Calculated properties

With HSE06@PBE, we obtain for a cubic CsKO(110) slab in F-43m (9.3 Å thick film) a calculated E_gap of 2.32 eV. In the lab, TiO2 (P42/mnm) shows a band gap of 3.0 eV (rutile). With LDA, we obtain for rutile TiO2 in P42/mnm a calculated E_gap of 1.81 eV. Calculations on a monoclinic Pb5Se4Te(100) slab in C2/m (12.6 Å thick film) with PBE yield a calculated E_gap of 0.68 eV. Calculations on an orthorhombic WMo3N2(100) slab in Imm2 (6.3 Å thick film) with r²SCAN+rVV10 yield a calculated E_gap of 0.00 eV. Calculations on the (010) surface of Pb3Cd2Se5 in C2/m (12.0 Å film) with r2SCAN yield a calculated E_gap of 1.26 eV. With r²SCAN+rVV10, we obtain for the (11-20) surface of CuPt-ordered GaAlAs2 in R3m (8.0 Å film) a calculated E_gap of 1.38 eV. Calculations on rhombohedral LiSbO3 in R-3 with PBE0@PBE yield a calculated E_gap of 5.62 eV. Calculations on a (11-20) film of ScInN2 (about 7 Å thick, with Y for the outermost Sc) with r²SCAN+rVV10 yield a calculated E_gap of 1.46 eV. With WC, we obtain for a tetragonal Hf2Au(110) slab in I4/mmm (6.8 Å thick film) a calculated E_gap of 0.00 eV. Calculations on beta-Ge3N4 in P63/m with LDA yield a calculated E_gap of 2.08 eV. Calculations on a hexagonal SiSn(0001) slab in P-6m2 (20.9 Å thick hydrogen-passivated film) with HSE06@PBE yield a calculated E_gap of 0.74 eV. Calculations on an orthorhombic CsLaCdN2(100) slab in Cmc21 (7.4 Å thick film) with PBE+D4 yield a calculated E_gap of 0.30 eV. Experiment gives bulk ZnO (zinc blende, F-43m) a band gap of 3.27 eV. With PBE0@PBE, we obtain for a zinc-blende ZnO(110) slab (6.5 Å thick film) a calculated E_gap of 3.70 eV. In experiments on Ge2SSe (alloy, Pnma), the band gap is 1.28 eV (optical absorption). Calculations on monoclinic Ge2SSe in P21/m with rev-vdW-DF2 yield a calculated E_gap of 0.92 eV. With HSE06@PBE, we obtain for a trigonal MgZnSe2(11-20) slab in P3m1 (6.2 Å thick film) a calculated E_gap of 3.36 eV. Experiment gives bulk TiSi2 (Fddd) a band gap of 0 eV (a metal, no gap). With vdW-DF-C09, we obtain for a C54 TiSi2(001) slab (10.6 Å thick film) a calculated E_gap of 0.00 eV.